{"compound": "Rb2InAuH6", "space_group": "I4/mmm", "method": "PET-MAD-S 1.6 (machine-learned potential)", "GH [GPa]": 25.44, "Young's modulus E in the Hill approximation [GPa]": 60.06, "elastic stiffness constant C11 [GPa]": 86.27, "elastic stiffness constant C12 [GPa]": 17.48, "elastic stiffness constant C13 [GPa]": 16.70, "elastic stiffness constant C33 [GPa]": 34.10}
{"compound": "C7H10N2O2", "space_group": "P-1", "method": "r2SCAN+D3(BJ)", "lowest optical phonon frequency at Γ (imaginary shown as negative) [cm-1]": 55.06}
{"compound": "In₂AlAs₂Sb", "space_group": "P3̄m1, #164", "method": "WC", "calculated energy band gap [eV]": 0.00}
{"compound": "Ca3MgTe4O16", "space_group": "C2", "method": "r2SCAN", "density [g cm⁻³]": 4.989, "average nearest-neighbor distance ⟨dNN⟩ [Å]": 1.952, "unit-cell parameter a [Å]": 10.14, "b-axis length [Å]": 11.54, "length of lattice vector c [Å]": 6.988, "β angle of the conventional unit cell [degrees]": 132.1}
{"compound": "In2NBi", "space_group": "P4/nmm", "method": "PBEsol", "density [g cm⁻³]": 8.737, "average nearest-neighbor distance ⟨dNN⟩ [Å]": 2.456, "unit-cell parameter a [Å]": 4.438, "length of lattice vector c [Å]": 8.734, "mean radius of the first coordination shell around the indium site [Å]": 2.281}
{"compound": "PtPd₇", "space_group": "Cmmm, #65", "method": "EAM (force field)", "mean atomic volume [Å³ per atom]": 14.7}
{"compound": "CoRu₂Cu", "space_group": "P4/mmm, #123", "method": "SevenNet-0 (machine-learned potential)", "elastic stiffness constant C44 [GPa]": 27.79, "VRH Poisson's ratio": 0.461, "longitudinal wave speed cL in a polycrystal [km/s]": 4.463, "transverse acoustic velocity vT in polycrystalline form [km/s]": 1.197, "elastic Debye temperature θD [K]": 173.8}
{"compound": "Fe₃Au₂", "space_group": "P4/mmm, #123", "method": "PBEsol", "lowest optical phonon frequency at Γ (imaginary shown as negative) [cm-1]": 43.40}
{"compound": "CuZr₂Sb₃", "space_group": "P4̄m2, #115", "system": "-1% biaxial strain in the (001) plane", "method": "SevenNet-l3i5 (machine-learned potential)", "E_strained − E_unstrained [meV per atom]": 1.581, "average in-plane normal stress (+ tensile, − compressive) [GPa]": -1.204}
{"compound": "TiNb2NiSi4", "space_group": "Pm", "method": "r2SCAN", "formation energy per atom [eV atom⁻¹]": -0.48}
{"compound": "alpha-TeO2", "space_group": "P41212", "system": "+1% biaxial strain in the (001) plane", "method": "PET-OMat-S (machine-learned potential)", "mean atomic volume [Å³ per atom]": 16.0, "expt.": "unstrained TeO2 (P41212): volume = 14.70 Å³/atom (diffraction)"}
{"compound": "Mg₂MnCl₆", "space_group": "C2/m, #12", "system": "spins alternating (010) planes", "method": "LDA", "remark": "doubtful: it includes the strain energy of another functional's geometry", "energy relative to the FM-initialized state [meV per Mn atom]": -3.15}
{"compound": "SnSi6C2Ge5", "space_group": "R3m", "system": "at 3 GPa", "method": "GFN1-xTB (tight binding)", "near-Fermi-level density of states (DOS, window half-width ≈ 0.4 eV) [states/eV per atom]": 0.113}
{"compound": "Sc₂Se₃", "space_group": "R3̄, #148", "method": "B3LYP", "calculated energy band gap [eV]": 2.23, "expt.": "Sc2Se3 (Fddd): band gap = 2.13 eV"}
{"compound": "Zr₃SiP", "space_group": "Cmcm, #63", "method": "SOGGA11", "mean atomic volume [Å³ per atom]": 20.4}
{"compound": "Pb₃SiSe", "space_group": "Imma, #74", "system": "on the lattice of Ba3SiSe", "method": "vdW-DF-C09", "near-Fermi-level density of states (DOS, window half-width ≈ 0.2 eV) [states/eV per atom]": 0.602}
{"compound": "1T-VTe₂", "system": "spins alternating (10-11) planes", "method": "HSE06+D3(BJ)", "maximum atom-resolved spin moment [Bohr magnetons]": 1.716}
{"compound": "LiAuH2S2", "space_group": "Pm", "system": "at 3 GPa", "method": "PBEsol", "electron effective mass [m_0]": 0.22}
{"compound": "Ga₂Al₃NP₄", "space_group": "R3m, #160", "method": "PBEsol", "remark": "doubtful: the gap is so narrow that the bands may be inverted", "electron effective mass [m_0]": 0.13}
{"compound": "CaSnO₃", "space_group": "I4/mcm, #140", "method": "HSE06", "density [g cm⁻³]": 5.476, "average nearest-neighbor distance ⟨dNN⟩ [Å]": 2.122, "unit-cell parameter a [Å]": 5.564, "length of lattice vector c [Å]": 8.103, "average of the 8 shortest interatomic distances from the Ca site [Å]": 2.624, "expt.": "CaSnO3 (perovskite type, Pnma): density = 5.572 g/cm³ (X-ray cell volume)"}
{"compound": "CrB-type ScSi", "space_group": "Cmcm, #63", "system": "+2% biaxial strain in the (100) plane", "method": "HSE06", "near-Fermi-level density of states (DOS, window half-width ≈ 0.2 eV) [states/eV per atom]": 0.389, "mean Fermi speed [10⁵ m/s]": 6.105}
{"compound": "FrLiHgTe₂", "space_group": "I4̄m2, #119", "method": "WC", "electron effective mass [m_0]": 0.09}
{"compound": "Pb₂HgTe₃", "space_group": "Immm, #71", "method": "vdW-DF-C09", "formation energy per atom [eV atom⁻¹]": -0.28}
{"compound": "RuPt₂AgRh₄", "space_group": "R3̄m, #166", "method": "r2SCAN", "mean atomic volume [Å³ per atom]": 15.0}